Simulation summary

derived from displacements and Berry phases for the dielectric response (r2SCAN+U) run on FeGaF5 (space group C2/m, monoclinic) finished: lowest polar vibration = 103 cm⁻¹
DFT (r2SCAN) run on Ag3CuBe2Si2Se8 (space group P-4, tetragonal) finished: formation energy = -0.48 eV/atom
DFT (r2SCAN) run on chromium difluoride (space group P21/c, monoclinic) finished: magnetic moment = 1.33 μB/atom
r2SCAN+rVV10 run on GeSiB5 (space group C2/m, monoclinic) finished: volume = 10.7 Å³/atom
r2SCANh run on LiGaAl3P3S2 (space group Cmc21, orthorhombic) (remark: without LO-TO splitting) finished: highest zone-center phonon = 490 cm-1
r2SCAN+U run on GaMo2O6 (space group Pc) finished: shear modulus = 106 GPa, Young's modulus = 277 GPa
hybrid DFT (HSE06) run on chalcopyrite CuAlS2 (space group I-42d) finished: calculated least direct gap = 3.15 eV, density = 3.44 g/cm³, energy above competing phases = -89 meV/atom [measured: band gap = 3.5 eV (chalcopyrite, 298 K), density = 3.47 g/cm³ (chalcopyrite)]
DFT (r2SCAN) run on GdAu3O6 (space group R-3, rhombohedral) finished: volume = 14.2 Å³/atom
DFT (r2SCAN) run on tricalcium diborate (space group R-3c, rhombohedral) finished: volume = 11.5 Å³/atom [measured: volume = 11.60 Å³/atom (diffraction)]
r2SCAN+rVV10 run on YRhTe (space group F-43m, cubic), temperature: 300 finished: lattice thermal conductivity in its best direction at 300 K by the Boltzmann equation in r2SCAN = 7.91 W/(m K), mean lattice thermal conductivity with one isotope of each element at 300 K by the Boltzmann equation in r2SCAN = 8.05 W/(m K), share of the heat-carrying phonons' scattering that is by four-phonon collisions at 300 K by the Boltzmann equation in r2SCAN = 10.9 %, free path beyond which half of the heat is carried at 300 K by the Boltzmann equation in r2SCAN = 24.7 nm, lattice thermal conductivity along a at 300 K by the Boltzmann equation in r2SCAN = 7.91 W/(m K), lattice thermal conductivity along b at 300 K by the Boltzmann equation in r2SCAN = 7.91 W/(m K)
DFT (r2SCAN) run on NaPdCd10In2 (space group Ibam), no spin finished: volume = 23.0 Å³/atom
DFT (r2SCAN) run on La2Pt2O7 (space group Fd-3m, cubic) finished: magnetic moment = 0.00 μB/atom
hybrid DFT (HSE06) run on Ca2Pt3O8 (space group R-3m, rhombohedral), temperature: 300 finished: lattice thermal conductivity in its best direction at 300 K by the Boltzmann equation in HSE06 = 36.83 W/(m K), mean lattice thermal conductivity with one isotope of each element at 300 K by the Boltzmann equation in HSE06 = 30.35 W/(m K), share of the heat-carrying phonons' scattering that is by four-phonon collisions at 300 K by the Boltzmann equation in HSE06 = 3.1 %, free path beyond which half of the heat is carried at 300 K by the Boltzmann equation in HSE06 = 136.0 nm, lattice thermal conductivity along a at 300 K by the Boltzmann equation in HSE06 = 36.83 W/(m K), lattice thermal conductivity along b at 300 K by the Boltzmann equation in HSE06 = 36.83 W/(m K)
DFT (r2SCAN) run on LiNi3O4 (space group Pm-3m, cubic) finished: bulk modulus = 207 GPa
DFT (r2SCAN) run on LaCuO2 (space group Pnma, orthorhombic) finished: shear modulus = 33 GPa, Young's modulus = 88 GPa
DFT (r2SCAN) run on Ba2InTaS6 (space group P21/c, monoclinic) finished: magnetic moment = 0.00 μB/atom
Boltzmann equation in PBEsol run on chalcopyrite BeGeP2, temperature: 300 finished: mean lattice thermal conductivity at 300 K by the Boltzmann equation in PBEsol = 57.46 W/(m K), lattice thermal conductivity in its worst direction at 300 K by the Boltzmann equation in PBEsol = 57.15 W/(m K), ratio of the best direction's lattice thermal conductivity to the worst's at 300 K by the Boltzmann equation in PBEsol = 1.02, mean width of the phonons, as a share of their frequency, at 300 K by the Boltzmann equation in PBEsol = 0.24 %, share of the lattice thermal conductivity that is tunnelling between modes at 300 K by the Boltzmann equation in PBEsol = 0.33 %
r2SCAN+rVV10 run on GaAlBi2 (space group I-42d, tetragonal) finished: density = 6.73 g/cm³, energy above competing phases = 19 meV/atom, cohesive energy = 2.95 eV/atom, states at Fermi level = 0.00 per eV per atom
hybrid DFT (HSE06) run on AlSbO4 (space group Cmm2) finished: volume = 10.2 Å³/atom
DFT (r2SCAN) run on tellurium(IV) oxide (space group Fm-3m, cubic) finished: bulk modulus = 181 GPa [measured: TeO2 (tetragonal, P41212): bulk modulus = 43.22 GPa (298 K, isothermal, Hill average from single-crystal constants, ultrasonic pulse)]
strained cells' levels (r2SCAN, without spin-orbit coupling) run on Ba3Al2Sb4 (space group C2/c, monoclinic), temperature: 900, bands: hse06, carriers: holes, doping: 19 finished: holes' deformation potential = 2.0 eV
r2SCAN+U+rVV10 run on tungsten oxide tetrafluoride (space group I4/m, tetragonal), (101) slab finished: surface energy = 0.05 J/m2
r2SCAN+rVV10 run on LiGe2Br5 (space group C2/m, monoclinic), (100) slab finished: ionization potential = 6.33 eV
r2SCAN0 run on Y2W3O12 (space group C2/c) finished: volume = 16.4 Å³/atom
r2SCAN+rVV10 run on PbSn3O8 (space group P2/m, monoclinic) finished: shear modulus = 83 GPa, Young's modulus = 219 GPa
Boltzmann equation in PET-MAD, on a structure that the potential relaxed and DFT didn't run on La3AsO3 (space group C2/m, monoclinic), temperature: 300 finished: mean lattice thermal conductivity at 300 K by the Boltzmann equation in a learned potential = 3.90 W/(m K), lattice thermal conductivity in its best direction at 300 K by the Boltzmann equation in a learned potential = 6.13 W/(m K), lattice thermal conductivity in its worst direction at 300 K by the Boltzmann equation in a learned potential = 2.37 W/(m K), ratio of the best direction's lattice thermal conductivity to the worst's at 300 K by the Boltzmann equation in a learned potential = 2.58, mean lattice thermal conductivity with one isotope of each element at 300 K by the Boltzmann equation in a learned potential = 3.90 W/(m K), mean width of the phonons, as a share of their frequency, at 300 K by the Boltzmann equation in a learned potential = 2.21 %
DFT (r2SCAN) run on Ag2GaAlTe4 (space group I-42m) finished: calculated band gap = 0.49 eV
DFT (r2SCAN) run on CaNiCo2O6 (space group Cm) finished: volume = 11.1 Å³/atom
isotropic Eliashberg theory in r2SCAN run on ScV2MoC3H (space group R3m, rhombohedral) finished: superconducting temperature by isotropic Eliashberg theory = 18.6 K
r2SCAN+rVV10 run on Mg3ZnSb4 (space group P21, monoclinic) finished: volume = 27.1 Å³/atom
DFT (r2SCAN) run on discandium carbide (space group R-3m, rhombohedral) finished: shear modulus = 50 GPa, Young's modulus = 126 GPa
hybrid DFT (HSE06) run on Sr3PbSeS3 (space group P4/mmm, tetragonal) finished: calculated band gap = 1.83 eV